DFT results

Formula  Symmetry  System  Functional  Remark  Highest zone-center phonon [cm⁻¹]  experiment
titanium gallium silicide (TiGaSi)  Cmcm, no. 63  pressure: 6 GPa  GGA-PBEsol  without LO-TO splitting  423  -
InAl3P2SbAs  Amm2  at 6 GPa  SG4  without LO-TO splitting  445  -
beryllium copper chloride (BeCu2Cl4)  I-42m, no. 121  pressure: 8 GPa  GFN1-xTB (tight binding)  doubtful: it relaxed to a cell whose proportions differ from the given one's by over 8%; without LO-TO splitting  595  -
barium molybdenum oxide (Ba3MoO6)  C2/m, no. 12  -  HSE  without LO-TO splitting  781  -
cubic lithium antimonide  -  shear strain of +2.4% between the [110] and [001] directions  AM05  without LO-TO splitting  384  -
L12 Ir3Ti  -  -  optB88-vdW  without LO-TO splitting  196  -
Ag3Cu intermetallic  Pm-3m, no. 221  -  rev-vdW-DF2  without LO-TO splitting  185  -
hexagonal chromium disilicide  -  -  SevenNet-0 (machine-learned potential)  without LO-TO splitting  357  highest zone-centre phonon = 456 cm⁻¹ (the highest Raman-active mode, at 295 K, by Raman spectroscopy, on a single crystal)